crystal	symmetry	system	theory	remark	result	experiment
NaSbSTe	Pmm2	-	PBE+D3(BJ)	-	D(E) averaged from about 0.4 eV below to about 0.4 eV above E<sub>F</sub> 0.243 states/eV per atom	-
CSi2O6	C222	-	rSCAN	doubtful	hole conductivity effective mass (directional harmonic mean) 2.413 m₀	-
Na2AgAl3O6	C2/c	-	DFT (PBEsol)	-	calculated density 4.637 g/cm³; mean nearest-neighbour (NN) spacing 2.039 Å; unit cell dimension a 11.10 Å; unit cell dimension b 8.652 Å; lattice constant c 4.983 Å; conventional-cell β 97.91 °	-
SiO<sub>2</sub>	#1	under biaxial strain of -2.4% in the (001) plane	DFT (PBEsol)	-	unit cell dimension a 4.820 Å; unit cell dimension b 6.942 Å; lattice constant c 7.243 Å; calculated density 1.984 g/cm³; mean nearest-neighbour (NN) spacing 1.618 Å; shortest Si nearest-neighbour distance 1.606 Å	unstrained SiO2 (α-tridymite, triclinic (pseudo-orthorhombic), P1): density 2.281 g/cm³
CuBS<sub>2</sub>	#38	-	rev-vdW-DF2	-	calculated density 3.658 g/cm³; mean nearest-neighbour (NN) spacing 1.937 Å; unit cell dimension a 3.094 Å; unit cell dimension b 3.562 Å; lattice constant c 11.41 Å; average distance from the Cu site to its 5 nearest neighbors 2.407 Å	-
Ti<sub>5</sub>C<sub>2</sub>N<sub>3</sub>	#139	under biaxial strain of +0.5% in the (110) plane	DFT (PBEsol)	-	D(E) averaged from about 0.2 eV below to about 0.2 eV above E<sub>F</sub> 0.336 states/eV per atom; total energy per atom referenced to zero strain 0.957 meV atom⁻¹; average in-plane stress (tensile positive) 3.303 GPa	-
monoclinic InSe	-	-	PBE+D3(BJ)	-	shear modulus (VRH average) 18.24 GPa; modulus of elasticity (Hill average) 46.12 GPa; ν<sub>VRH</sub> 0.264	-
Ti<sub>2</sub>CS	#194	at 8 GPa	DFT-LDA	-	mean atomic volume 11 Å^3/atom	Ti2CS (P63/mmc) at ambient pressure: volume 12.49 Å³/atom (diffraction)
Na<sub>6</sub>CTe	#47	-	PET-OMAD-S (machine-learned potential)	-	mean atomic volume 32 Å^3/atom	-
Ge<sub>2</sub>SiN<sub>4</sub>	#122	under uniaxial strain of +3% in the [100] direction, other dimensions fixed	DFT (PBE)	-	calculated direct gap E<sub>g</sub>,dir 2.087 eV	-
InAgO	#123	-	DFT (PBEsol)	doubtful	average v<sub>F</sub> 6.509 10⁵ m/s	-
LiBiTi<sub>2</sub>O<sub>6</sub>	#146	under biaxial strain of -2% in the (0001) plane	r²SCAN+SOC	-	calculated direct gap E<sub>g</sub>,dir 3.015 eV	-
Y<sub>2</sub>ScBiO<sub>6</sub>	#146	-	DFT (PBEsol)	-	calculated band gap 3.2 eV	-
NiCuAl2	P4/mmm	+3.6% biaxial strain in the (001) plane, other dimensions held	DFT (PBEsol)	doubtful	average in-plane stress (tensile positive) 9.721 GPa	-
Bi<sub>3</sub>Sb<sub>3</sub>Se<sub>4</sub>Te<sub>5</sub>	#8	-	revPBE+D3(BJ)	doubtful: the gap is so narrow that the bands may be crossed or inverted	calculated direct gap E<sub>g</sub>,dir 0.080 eV	-
MnFeO3	R3c	-	DFT (PBEsol)	-	net magnetic moment μ 1.4 μB/atom	-